First-principles data

YCrO3 in Pnma, #62 by MACE-MPA-0+D3(BJ) (machine-learned potential) (remark: not the ground state) => cell volume per atom 11.3 Å3/atom
Sc2O3 in R-3c, #167 by r²SCAN => cell volume per atom 11.7 Å3/atom [expt.: Sc2O3 (Ia-3): volume 11.89 Å³/atom (296 K, diffraction)]
SrTe2 in Pa-3, #205 by PBE => cell volume per atom 41.6 Å3/atom
Zr4Sc2GaTe2 in Amm2, #38 by r²SCAN => cell volume per atom 21.8 Å3/atom
SnGeSi8C10 in Pm by PET-MAD-S 1.6 (machine-learned potential) => cell volume per atom 11.1 Å3/atom
Zn2PBr in R3m by PET-OMAD-S+D3(BJ) (machine-learned potential) => cell volume per atom 22.0 Å3/atom
CdZnS2 in R3m by Stillinger-Weber (force field) => cell volume per atom 22.2 Å3/atom
In2Al2P3As in Pmm2, #25 by PBE+D4 => cell volume per atom 23.5 Å3/atom
CdCaAsCl in P-6m2 by PET-MAD-S 1.6 (machine-learned potential) => cell volume per atom 28.5 Å3/atom
LaMnRuSi2 in I-4m2, #119 by PET-OMat-S (machine-learned potential) => cell volume per atom 17.6 Å3/atom
YScInN3 in Imm2, #44 by PBE => cell volume per atom 13.1 Å3/atom
ordered Si0.375Ge0.625 in Cm, #8 by r²SCAN => cell volume per atom 22.6 Å3/atom
ordered Sn0.25Si0.25Ge0.5 in P6_3mc, #186 by PET-MAD-S 1.6 (machine-learned potential) => cell volume per atom 25.3 Å3/atom
LaPdPt4 in Cmmm, #65 by PET-OMat-S (machine-learned potential) => cell volume per atom 18.9 Å3/atom
ordered GeS0.2Te0.8 in Cm, #8 by PBE => cell volume per atom 26.6 Å3/atom
ordered CdSe0.5S0.5 in P-4m2, #115 by PBE => cell volume per atom 27.9 Å3/atom
ordered HgSe0.5S0.5 in P-4m2, #115 by Stillinger-Weber (force field) => cell volume per atom 26.6 Å3/atom
Sn3SiGe4 in P-43m by LDA => cell volume per atom 25.4 Å3/atom
Al3As2Sb in P3m1 by PBEsol => cell volume per atom 25.0 Å3/atom
Na3AsSe4 in P-421c by PBE => cell volume per atom 25.8 Å3/atom
fcc Pt by PET-OMAD-S (machine-learned potential) => cell volume per atom 15.0 Å3/atom [expt.: volume 15.09 Å³/atom (diffraction)]
Mo3Ag2 in C2/m by PET-OMAD-S (machine-learned potential) => cell volume per atom 15.7 Å3/atom
PbSnTe2 in P4/mmm, #123 by PBEsol => cell volume per atom 32.3 Å3/atom
Ta4Fe4Bi3Sb in P-43m, #215 by MACE-MPA-0 (machine-learned potential) => cell volume per atom 17.7 Å3/atom
3C-SiC in F-43m, #216 by PBE => cell volume per atom 10.5 Å3/atom [expt.: volume 10.35 Å³/atom (diffraction)]
HfSn in R-3m by PBEsol => cell volume per atom 21.6 Å3/atom [expt.: HfSn (P213): volume 21.88 Å³/atom (diffraction)]
ordered In0.5Al0.5N in Pmc2_1, #26 by PBE => cell volume per atom 13.1 Å3/atom
ScAlSi2O7 in C2, #5 by PBEsol => cell volume per atom 10.5 Å3/atom
Na3Ag5Se4 in P-43m, #215 by r²SCAN => cell volume per atom 22.5 Å3/atom
hcp Re by PET-OMAD-S (machine-learned potential) => cell volume per atom 14.6 Å3/atom [expt.: volume 14.71 Å³/atom (diffraction)]
PdNiGeSi in P2_1/m, #11 by r²SCAN+rVV10 => cell volume per atom 14.0 Å3/atom
ordered InTe0.5Se0.5 in P4/mmm, #123 by LDA => cell volume per atom 26.3 Å3/atom